Crystal; Space group; Case; Theory; Remark; Result; experimental value
cubic TiPbO₃; -; under an applied pressure of 8 GPa; PBEsol; -; average volume per atom 11.6 Å³/atom; TiPbO3 (P4mm) at ambient pressure: volume 12.67 Å³/atom (158 K, diffraction)
SnWO5; I4mm; at 20 GPa; PBEsol; -; average volume per atom 14.7 Å³/atom; -
WS2; -; sheet; PET-OMAD-S (machine-learned potential); without LO-TO splitting; highest phonon wavenumber at q = 0 (without LO–TO splitting) 429 cm⁻¹; -
praseodymium copper oxide Pr₂CuO₄; I4/mmm; -2% [100] uniaxial strain; PBEsol; -; "spin polarization near the Fermi level 96.01 %; maximum atom-resolved spin moment 1.688 μB; stress along the uniaxial loading direction (positive for tension) -4.051 GPa"; unstrained Pr2CuO4 (I4/mmm): ordered moment 0.4 μB (for Cu, neutron diffraction)
LiSrTiH6; F-43m; -; PBE; -; formation energy per atom -0.18 eV per atom; -
NiPTe₃; C2/m; -; PBE; doubtful: it includes the strain energy of another functional's geometry; formation energy per atom 0.02 eV per atom; -
titanium tungsten chromium carbide TiWCr₂C₂; P4mm; +1.5% [110] uniaxial strain; vdW-DF-cx; -; mean density of states in a window of roughly ±0.2 eV centred on E_F 0.596 states/eV per atom; -
gallium indium phosphide Ga₅InP₆; P3m1; lattice parameters set to Ga₅InAs₆ values; PBEsol; -; reciprocal of the direction-averaged inverse hole effective mass 0.145 m0; -